Simulation summary

We ran BEEF-vdW on the (110) surface plane of AuPd4Nb5 (P4/mmm) (d_slab = 7.9 Å) (remark: doubtful: it includes the strain energy of another functional's geometry) and found that its surface energy per unit area is 2.07 J/m2.

When Y3IrCuNiAl3 (P-6) is calculated with SCAN (remark: doubtful: it includes the strain energy of another functional's geometry), the E_mix (ref. Y3IrNi2Al3 and Y3IrCu2Al3, both P-62m) is -6.109 meV/atom.

When ZrPd2In (Fm-3m) is calculated with r²SCAN, the computed bandgap energy is 0.00 eV. As measured, it has a band gap of 0 eV (Heusler, a metal, no gap).

When BeCd3SeTe3 (Cm) is calculated with GGA-PBEsol, the formation enthalpy is -0.37 eV per atom.

We ran r²SCAN+SOC on the (100) surface of K2NaCdF6 (I4/m) (9.0 Å film) and found that its electron work function is 8.01 eV.

We ran HSE on Cd2Mg4YLa (P4/mmm) and found that its incompressibility is 44 GPa.

We ran GGA-PBEsol on a (10-10) film of Ti3Ni3GeSi2 (about 10 Å thick (on the ordered crystal's own axes), with Pb for the outermost Si) and found that its computed bandgap energy is 0.00 eV.

We ran r²SCAN on the (101) surface of Ta2W3 (P4/mmm) (12.5 Å film) and found that its surface energy per unit area is 3.84 J/m2.

When AlCrMnO4 spinel (Imma) is calculated with HSE, the computed largest E_g near the Fermi energy is 3.755 eV, the computed energy of the lowest unoccupied state relative to the highest occupied state is 3.755 eV and the highest spin magnetic moment among all atomic sites is 4.222 Bohr magnetons.

When Ca2Cs4Cl4IBr3 (Amm2) is calculated with PET-OMAD-S (machine-learned potential), the V/N is 37.0 Å^3/atom.

When VScO4 (Cmcm) is calculated with MACE-MPA-0 (machine-learned potential), the incompressibility is 77 GPa. In experiments on VScO4 (zircon, I41/amd), the bulk modulus is 178 GPa (300 K, high-pressure powder XRD).

We ran GGA-PBEsol on AuSc3O6 (P-1) and found that its incompressibility is 177 GPa.

We ran r²SCAN on Al4N2AsP (Cc) and found that its E_mix (ref. Al2NP and Al2NAs, both Pmn21) is 3.385 meV/atom.

We ran HSE on a neutral Se-on-S antisite in ordered PbS0.5Se0.5 (P4/nmm) (cell size N_atoms = 32) and found that its computed largest E_g near the Fermi energy is 0.745 eV and its computed energy of the lowest unoccupied state relative to the highest occupied state is 0.745 eV. As measured, undoped PbS0.5Se0.5 (alloy, Fm-3m) has a band gap of 0.33 eV (300 K).

We ran r²SCAN on Sc3Ni8Sn (Cm) and found that its density of electronic states g(E) within roughly 0.4 eV on either side of the Fermi level is 0.832 states/eV per atom.

When SnTi2TaS8 (P2/m) is calculated with r²SCAN+D3(BJ), the avg. distance from Ti to its 6 NNs is 2.446 Å.